| crystal | symmetry | case | experiment | functional | mean atomic volume [Å^3/atom] |
|---|---|---|---|---|---|
| Cd3ZnS4 | Cm, monoclinic | - | - | MACE-MPA-0 (machine-learned potential) | 24.6 |
| C2Si3 | Cm, monoclinic | - | - | Tersoff (force field) | 12.0 |
| Nb3MoN4 | Pmm2, orthorhombic | uniaxially strained by +1.5% along [010] | - | DFT-PBEsol | 10.5 |
| Pt2Ru2GeSi3 | Pm, monoclinic | +3% biaxial strain parallel to (001) | - | DFT-PBE | 15.3 |
| CoPt3Al6 | P3m1, trigonal | +2.4% biaxial strain parallel to (0001) | - | DFT-PBEsol | 15.7 |
| ScAlO3 | Imma, orthorhombic | - | ScAlO3 (Pnma): volume 9.30 Å³/atom (diffraction) | DFT-r2SCAN | 9.5 |
| Sr2LaTaO6 | P4/mmm, tetragonal | - | - | SevenNet-0 (machine-learned potential) | 16.2 |
| BaRhAgAs2 | I-4m2, tetragonal | -1.5% biaxial strain parallel to (001) | - | DFT-PBE | 22.9 |